DFT results

Compound & Symmetry & Case & Theory & Remark & Result & experiment \\
\hline
tetragonal PbMgTh & I4/mmm & - & r²SCAN & - & density 9.18 g/cm³; energy above the lowest-energy combination of other phases -52 meV per atom; energy of cohesion 3.87 eV per atom; density of states at the Fermi energy 0.35 per eV per atom & - \\
post-spinel V2NaO4 & - & neutral O vacancy defect (Va_O) & r²SCAN & - & total magnetic moment change ΔM upon vacancy formation 2 Bohr magnetons & - \\
Nb2MoB2 & P4/mbm & - & PBEsol & - & shear modulus μ 197 GPa; elastic modulus 480 GPa & - \\
tetragonal Cr5W4 & I4/mmm & - & r²SCAN & - & largest atom-resolved magnetic moment 2.54 Bohr magnetons; μ_0M_s 0.00 T; magnitude of the spin polarization at the Fermi level 0.00 %; FM stabilisation energy against the most favourable competing order -154 meV per magnetic atom & - \\
K3VO4 & I-42m & - & HSE06 & - & calculated band gap E_g 5.13 eV & - \\
trigonal Ho2TeS2 & P-3m1 & (01-11) surface & r²SCAN & - & specific surface energy 0.49 J/m² & - \\
rhombohedral Pt2RbS3 & R-3m & - & r²SCAN & - & formation enthalpy -0.82 eV per atom & - \\
alpha-AlCe3 & - & - & r²SCAN & the magnetic order is undecided & magnetic moment per atom 0.00 μ_B/atom & - \\
orthorhombic Sc4GeTe3 & Cmmm & - & r²SCAN & - & density 5.39 g/cm³; energy above the lowest-energy combination of other phases 15 meV per atom; energy of cohesion 4.62 eV per atom; density of states at the Fermi energy 0.49 per eV per atom & - \\
brannerite-type manganese metavanadate & - & - & HSE06 & - & calculated band gap E_g 1.98 eV & band gap 1.31 eV (powder, diffuse reflectance) \\
orthorhombic In3SbS2 & Cmc21 & - & r2SCAN+rVV10 & - & magnetic moment per atom 0.00 μ_B/atom & - \\
Sr2LuRuO6 & P21/c & - & r²SCAN & - & shear modulus μ 79 GPa; elastic modulus 202 GPa & - \\